Task: estimate the r2SCAN result for Ti3Zn2Ga intermetallic in P4/mmm, #123.
Answer: cell volume per atom 15.4 Å³ per atom

Q: What does r2SCAN give for Eu2GaO3F in P4/nmm, #129?
A: The cell volume per atom is 13.6 Å³ per atom.

Q: What does r2SCAN give for the radium platinum hydride RaPtH3 in C2/c, #15?
A: The cell volume per atom is 16.8 Å³ per atom.

Q: What does r2SCAN+rVV10 give for C12H16Cu2N8 in Fdd2, #43?
A: The cell volume per atom is 9.6 Å³ per atom.
Experiment gives it a volume of 10.24 Å³/atom (296 K, diffraction).

Task: estimate the r2SCAN+rVV10 result for Ba3Ge2As4 in C2/c.
Answer: cell volume per atom 31.0 Å³ per atom

Task: estimate the r2SCAN+rVV10 result for the gold chromium telluride AuCr2Te4 in Fd-3m, #227.
Answer: cell volume per atom 26.2 Å³ per atom

Q: What does r2SCAN give for FeRhAu intermetallic in Cmcm, #63?
A: The cell volume per atom is 14.8 Å³ per atom.

Task: estimate the r2SCAN result for FrNa3Li12Ge4O16 in I4/m.
Answer: cell volume per atom 11.3 Å³ per atom

Q: What does r2SCAN give for AgIn intermetallic in Pmmn, #59?
A: The cell volume per atom is 20.6 Å³ per atom.

Task: estimate the r2SCAN+rVV10 result for C16H13ClO3 in P-1, #2.
Answer: cell volume per atom 9.7 Å³ per atom

Task: estimate the r2SCAN result for the cesium silver oxide CsAgO2 in Cmcm, #63.
Answer: cell volume per atom 24.2 Å³ per atom

Task: estimate the r2SCAN+rVV10 result for Ra2OAtF in C2/m.
Answer: cell volume per atom 31.6 Å³ per atom

Q: What does r2SCAN+U give for CuNi2Mn3(PO4)6 in P1, #1?
A: The cell volume per atom is 11.4 Å³ per atom.

Q: What does r2SCAN+rVV10 give for NaBaIF2 in P4mm?
A: The cell volume per atom is 27.0 Å³ per atom.

Task: estimate the r2SCAN result for BaAsO2Cl in Cmcm, #63.
Answer: cell volume per atom 20.0 Å³ per atom

Task: estimate the r2SCAN result for ScMg2Ru intermetallic in P4mm, #99.
Answer: cell volume per atom 19.4 Å³ per atom